DFT results

Y2Cu2GeSn in P3m1 | LDA (remark: doubtful: it includes the strain energy of another functional's geometry) | formation energy: -0.66 eV atom⁻¹
KNaZnSe2, (001) film, about 8 Å thick (on the ordered crystal's own axes), with O for the outermost Se | HSE | calculated Eg^dir: 2.771 eV
ZrVN₂ in P3m1, substitutional Nb on the Zr site (Nb_Zr) (site 1 of 3), 16.7% Nb doping | r²SCAN | density of states within about 0.4 eV of the Fermi energy: 0.582 states/eV per atom
NaTl2CrCl6 in P-3m1 | HISS | highest spin moment of any atom: 2.895 μ_B
VFe4Al3 in P4/mmm, In substituting for Al (site 2 of 2), 1 in 12 | GGA-PBEsol | lattice constant a: 2.847 Å | lattice parameter c: 11.47 Å | average bond length at the dopant site (8 nearest neighbors): 2.576 Å | change in average atomic volume: 1.869 %
BaGeAs in P6̄m2, (112̄0) surface plane, 18.3 Å slab | r2SCAN+SOC | density of states within about 0.2 eV of the Fermi energy: 0.248 states/eV per atom
Ti₃InN in R3̄m | r²SCAN | mean atomic volume: 14.7 Å³/atom
RuCo₂Ni in P6̄m2, (112̄0) surface plane, 3.8 Å slab | HSE (remark: doubtful: the run may have ended in a false, metastable or unconverged electronic or spin state) | net magnetic moment μ: 1.82 μB/atom
full-Heusler ZrRu₂Sn, neutral Ru-on-Sn antisite (Ru_Sn), supercell of 32 atoms | r²SCAN | mean radial displacement of the defect's first coordination shell (positive outward): -0.035 Å | displacement d_max of the most displaced host atom: 0.037 Å
BaRuPtO₆ in P312, (112̄0) surface plane, 5.3 Å slab | r²SCAN | calculated Eg: 0.60 eV
TiNiSi₄ in C2/m, neutral interstitial B (Bᵢ), supercell of 36 atoms | r²SCAN | displacement d_max of the most displaced host atom: 0.130 Å
MgNi3 in P63/mmc, (10-10) surface, 8.9 Å film | LDA | net magnetic moment μ: 0.27 μB/atom
Na2Li2SrP2 in R-3m, Pb substituting for Li, 1 in 14 | r²SCAN | lattice constant a: 4.478 Å | lattice parameter c: 25.62 Å | average bond length at the dopant site (3 nearest neighbors): 2.843 Å | change in average atomic volume: 1.569 %
V₃Mo₅ in Im3̄m, neutral Mo vacancy defect (Va_Mo) (next to 8 Mo), 32-atom cell, Mo-rich growth conditions | r²SCAN (remark: doubtful: the cell, or its vacuum, may be too small for this result) | energy of formation: 3.76 eV
Al₅P₂As₂Sb in R3m | GGA-PBEsol | formation energy: -0.39 eV atom⁻¹
sodium hexafluoronickelate(III) (Na₃NiF₆) in P2₁/c, substitutional Cl on the F site (Cl_F) (site 2 of 3), substituted fraction x = 1/24 | BEEF-vdW (remark: doubtful: it includes the strain energy of another functional's geometry) | ΔE_sub: 2.15 eV
zinc diarsenide (ZnAs₂) in P4₃2₁2 | HSE | calculated largest gap near EF: 1.758 eV | calculated energy separation between the highest filled and lowest empty states: 1.758 eV; vs measured: ZnAs2 (monoclinic, P21/c): band gap = 1.05 eV (exciton optical spectroscopy)
half-Heusler TiPtGe in F-43m, Mo substituting for Ti, 1 in 8 | r2SCAN+D3(BJ)-ATM | total spin moment ms of the cell: 2 μ_B | highest spin moment of any atom: 1.363 μ_B
HfZrMoZn in F4̄3m, (110) surface plane, 7.0 Å slab | GGA-PBEsol | WF: 4.32 eV
RbKAgP in Amm2, Ca substituting for Rb, 1 in 8 | HSE | calculated largest gap near EF: 1.687 eV | calculated energy separation between the highest filled and lowest empty states: 0.000 eV
YGeBi in Cmcm, neutral Y-on-Bi antisite (Y_Bi), 30-atom host supercell, chemical potentials taken from the elemental phases | LDA (remark: doubtful: it includes the strain energy of another functional's geometry) | energy of formation: -0.27 eV
Zr2Ti2CrN5 in I4/mmm | GGA-PBEsol | compression modulus: 264 GPa
Ba₃LaSn₂O₉ in P3̄m1, substitutional In on the Sn site (In_Sn), substituted fraction x = 1/4 | LDA (remark: doubtful: it includes the strain energy of another functional's geometry) | ΔE_sub: 2.63 eV
Ta8Zn in I4/mmm | r²SCAN | density of states within about 0.2 eV of the Fermi energy: 0.856 states/eV per atom
SrCdAsI in R3̄m, two-dimensional crystal, 1 layer thick | rVV10 | hole effective mass (harmonic mean over directions): 0.214 m₀
Ag₃PSe₄ in Pmn2₁, (100) surface plane, 15.7 Å slab | LDA | EA: 4.80 eV
LaGa₂Ge₂ in P3̄m1, (112̄0) surface plane, 6.6 Å slab | HSE | WF: 3.63 eV
Sr2Ir3CuGe4 in C222, Al substituting for Ge (site 1 of 3), 1 in 12 | r²SCAN | lattice constant a: 6.077 Å | lattice parameter b: 6.081 Å | lattice parameter c: 10.21 Å | average bond length at the dopant site (4 nearest neighbors): 2.523 Å | change in average atomic volume: -0.160 %
CuIn₄MnSe₈ in R3m, neutral In vacancy defect (Vac_In) (4-fold site), supercell of 28 atoms | PBEsol+DMFT | largest screened d-shell local moment in the paramagnetic phase: 3.536 μ_B | largest equal-time local magnetic moment of any d shell: 3.719 μ_B
CuGe₃As₄ in Pmn2₁, (110) surface plane, 10.4 Å slab | GGA-PBEsol (remark: doubtful: the gap is so narrow that the bands may be crossed or inverted) | calculated Eg^dir: 0.236 eV
Pb₂SeTe in I4₁/amd, neutral Se vacancy defect (Vac_Se), 32-atom host supercell, chemical potentials taken from the elemental phases | r2SCAN+rVV10 (remark: doubtful) | energy of formation: 2.90 eV
Y₂Pd₆Sb₃ in P6̄2m, (101̄0) surface plane, 6.6 Å slab | r2SCAN+SOC | surface energy σ: 1.05 J/m2